DFT results

formula & symmetry & theory & computed band gap [eV] & experiment \\
\hline
monoclinic silver mercury gallium telluride Ag$_2$HgGa$_2$Te$_5$ & Cm, #8 & HSE06+D3 & 0.45 & - \\
triclinic Ba$_2$SrTaO$_5$(OH) & P1, #1 & HSE & 5.58 & - \\
tetragonal Na$_2$ZnSiSe$_4$ & I$\bar{4}$, #82 & HSE & 3.26 & - \\
delafossite AgTaN$_2$ & - & r²SCAN+rVV10 & 1.14 & - \\
orthorhombic BiSI & Pnma, #62 & HSE & 2.42 & optical gap = 1.58 eV (light polarised E perpendicular to c) \\
rhombohedral NaAcPo$_2$ & R$\bar{3}$m, #166 & DD-RSH-CAM with spin-orbit coupling & 1.56 & - \\
BaInSn & P3m1 & r²SCAN & 0.00 & - \\
rhombohedral lithium mercury tantalum oxide LiHgTa$_2$O$_6$ & R$\bar{3}$, #148 & HSE & 4.15 & - \\
cubic intermetallic ScMgRh$_2$ & Fm$\bar{3}$m, #225 & r²SCAN & 0.00 & - \\
hexagonal intermetallic V$_2$FeBe$_3$ & P6$_3$/mmc, #194 & r²SCAN & 0.00 & - \\
monoclinic AuSbTe & Pc, #7 & HSE & 0.64 & - \\
tetragonal lanthanum gallium oxide LaGaO$_3$ & I4/mcm, #140 & HSE & 4.87 & LaGaO3 (orthorhombic perovskite, Pnma): band gap = 4.4 eV \\
cubic strontium iodide SrI$_2$ & Fm$\bar{3}$m, #225 & HSE & 4.02 & - \\
tetragonal barium aluminum sulfide BaAl$_2$S$_4$ & I422, #97 & r²SCAN & 4.21 & BaAl2S4 (cubic, Pa-3): band gap = 4.1 eV \\
cubic cesium niobium oxide CsNbO$_3$ & Pm$\bar{3}$m, #221 & HSE & 2.48 & - \\
orthorhombic NaMg$_2$Se$_2$Cl & Cmc2$_1$, #36 & r²SCAN & 3.16 & - \\
β-TeO$_2$ & Pbca, #61 & DD-r²SCANH with spin-orbit coupling & 4.08 & optical gap = 3.7 eV (optical absorption) \\
monoclinic RuAsP & P2$_1$/c, #14 & HSE & 1.01 & RuAsP (phase not stated): optical gap = 0.8 eV (298 K, approximate, sintered powder, diffuse reflectance) \\
bulk Janus 3R-MoSeS & - & HSE & 1.40 & MoSeS (P3m1): optical gap = 1.78 eV (film, 1 layer, 0 K, photoluminescence of the neutral exciton) \\
tetragonal sodium copper zinc telluride NaCuZnTe$_2$ & I$\bar{4}$m2, #119 & HSE & 1.43 & - \\
tetragonal NaLi$_3$SiO$_4$ & P4$_2$/m, #84 & r²SCAN & 4.98 & - \\
orthorhombic yttrium copper sulfide YCuS$_2$ & P2$_1$2$_1$2$_1$, #19 & HSE & 2.10 & - \\
rhombohedral HfZrO$_2$Se$_2$ & R3m, #160 & HSE & 2.25 & - \\
trigonal Ga$_3$AsO$_6$ & P$\bar{3}$, #147 & HSE & 4.59 & - \\